DFT results

orthorhombic AgAlO2 | the study of doping limits (r²SCAN, against HSE06's band edges) | p-type dopability limit above the valence band edge -0.16 eV | n-type Fermi-level limit below E_C 0.15 eV | minimum of the electron and hole doping limits -0.16 eV
monoclinic AgIn(SO4)2 [C2/m, No. 12] | HSE | cell volume per atom 14.5 Å³/atom
orthorhombic Zr5In7Ga5Sn3 [F222, No. 22] | r²SCAN | incompressibility 93 GPa
trigonal Ba2(SO4)2·H2O [P31, No. 144] | r²SCAN | ion-clamped dielectric constant (r²SCAN) 2.50
orthorhombic SrCaSiB2O7 [Cmm2, No. 35] | HSEsol | cell volume per atom 10.4 Å³/atom
orthorhombic CuZnTaTe4 [I222, No. 23] | r²SCAN+rVV10 | cell volume per atom 30.1 Å³/atom
triclinic GdPaHf6O16 [P1, No. 1] | r²SCAN | shear modulus G 90 GPa | elastic modulus 228 GPa
UAl3 [Pm-3m] | r²SCAN | incompressibility 88 GPa
monoclinic CuSi2P3 [Cc, No. 9] | DD-r²SCANH with spin-orbit coupling | offset of the lowest direct gap above the band gap computed with DD-r²SCANH 0.00 eV
orthorhombic BeSi4O9 [Aem2, No. 39] | r²SCAN | crystallographic density D_x 2.52 g cm⁻³ | E_compound − E_competing phases 44 meV per atom | cohesive energy of the solid 6.41 eV atom⁻¹
tetragonal Lu2WO6 [P42/mnm, No. 136] | HSE | calculated direct band gap 4.15 eV
orthorhombic KLaV2O7 [Cmcm, No. 63], ISPIN = 1 | r²SCAN | crystallographic density D_x 2.82 g cm⁻³ | cohesive energy of the solid 5.98 eV atom⁻¹
tetragonal V5Mn2Ru [P4/mmm, No. 123], (112) surface plane | r²SCAN | workfunction 4.62 eV
Zr2W7Cu3 [P4/mmm], (001) surface | r²SCAN | surface energy 1.67 J/m²
1T-CrS2 | r²SCAN+rVV10 | magnetic moment per atom 0.71 μ_B/atom
monoclinic Se7S2 [C2, No. 5], (11-1) surface plane | r²SCAN+rVV10 | surface energy 0.21 J/m²
Ca6Bi2S9 [P-31m] | r²SCAN+rVV10 | magnetic moment per atom 0.00 μ_B/atom
CsKNa2Li12Si4O16 [I4/m] | r²SCAN | ion-clamped dielectric constant (r²SCAN) 2.63
Li2CaLa2Ta2SiO12 [I41/acd] | r²SCAN | cell volume per atom 12.6 Å³/atom
Y2W5O2 [I4/mmm], (001) surface | r²SCAN+rVV10 | surface energy 2.51 J/m²
monoclinic Ti3O5 [C2/m, No. 12] | r²SCAN+U | maximum magnetic moment on an individual atom 0.59 Bohr magnetons | saturation magnetisation μ_0M_s 0.00 T | energy advantage of parallel spin alignment over the best alternative arrangement -65 meV per magnetic atom
monoclinic KNaLi2Ge12P12 [Pm, No. 6] | r²SCAN+rVV10 | incompressibility 31 GPa
monoclinic Ag2In2Te3S [C2, No. 5] | DD-r²SCANH with spin-orbit coupling | offset of the lowest direct gap above the band gap computed with DD-r²SCANH 0.00 eV
SrGa2Br6 [R3], (0001) surface | r²SCAN+rVV10 | EA (semi-local DFT) 3.41 eV | E_vac − E_VBM (semilocal DFT) 6.92 eV
monoclinic Ac2Mo3O12 [C2/c, No. 15] | PBE0 | bandgap calculated with the PBE0 hybrid functional 6.00 eV
orthorhombic YNiGe [Imm2, No. 44] | r²SCAN | magnetic moment per atom 0.00 μ_B/atom
hexagonal Ta2Cr3Os [P63/mmc, No. 194] | r²SCAN | crystallographic density D_x 13.77 g cm⁻³ | E_compound − E_competing phases 143 meV per atom | cohesive energy of the solid 5.81 eV atom⁻¹ | DOS at the Fermi level 0.97 per eV per atom
orthorhombic Fe4Sb2O9 [Pbam, No. 55], (010) surface plane | r²SCAN | surface energy 0.65 J/m²
orthorhombic WPt2 [Cmcm, No. 63] | r²SCAN | crystallographic density D_x 20.89 g cm⁻³ | E_compound − E_competing phases 5 meV per atom | cohesive energy of the solid 6.79 eV atom⁻¹ | DOS at the Fermi level 0.38 per eV per atom
tetragonal Ta3Pd [P4/nmm, No. 129] | r²SCAN | calculated band gap 0.00 eV
monoclinic Sr3GeI2 [C2/m, No. 12] | HSE | calculated direct band gap 1.10 eV
CrBO3 [R-3c] | r²SCAN+U | cell volume per atom 8.7 Å³/atom [experiment: volume 8.59 Å³/atom (diffraction)]